LiVRuSi in F-43m by DFT (r2SCAN) → conduction-band effective mass 0.56 mₑ
BaAg2 in Imma, fixed BaZn2 cell by HLE17 → electronic density of states near the Fermi level (within about 0.4 eV) 0.468 states/eV per atom
C10H6O6 in C2/c, at 3 GPa by HSE06+D3(BJ) → lowest zone-center optical phonon frequency (negative if imaginary) 71.84 cm-1
MgAu8 in I4/mmm by EAM (force field) → cell volume per atom 17 Å^3/atom
Cs2SnClBr5 in I4mm by PET-OMat-S (machine-learned potential) → elastic stiffness coefficient c44 4.81 GPa, ν (Hill average) 0.293, longitudinal sound speed in the polycrystalline material 1.832 km/s, vt (polycrystal) 0.991 km/s, Debye temperature (elastic) 97.05 K
K3AlP2 in C2/c by hybrid DFT (HSE06) → theoretical E_gap 1.8 eV
MgHg2S3 in Cm, Cm ordering by hybrid DFT (HSE06) → cell volume per atom 25 Å^3/atom
LuRu2GaC in Cmcm by DFT-PBEsol → cell volume per atom 15 Å^3/atom
Ba2MgWO6 in P4/mmm, ordered, space group P4/mmm, 67% unlike pairs by TM → cell volume per atom 13 Å^3/atom [expt.: Ba2MgWO6 (Fm-3m): volume = 13.35 Å³/atom (diffraction)]
Pb4MgSeTe4 in I4/mmm by DFT-PBEsol (remark: doubtful) → mh* (harmonic average over directions) 0.136 mₑ
Cr2RhPt in Cmmm by PBEsol+SOC (remark: not the ground state; doubtful) → electronic density of states near the Fermi level (within about 0.2 eV) 1.222 states/eV per atom
Lu2ZnNi2 in Immm by DFT-PBEsol → E_f -0.5 eV per atom
SrCa7Ni4 in P1, (100) biaxial strain, ε = +1.5% by DFT-PBEsol → cell volume per atom 29 Å^3/atom
InSbF6 in C2/m by DFT (LDA) (remark: doubtful: it includes the strain energy of another functional's geometry) → E_f -2.5 eV per atom
GaAl3P3Bi in R3m by TPSS → theoretical smallest valence-to-conduction band gap at the same k-point 0.282 eV
Cu4InSn2Sb in Pmm2 by r2SCAN+rVV10 → electronic density of states near the Fermi level (within about 0.2 eV) 0.320 states/eV per atom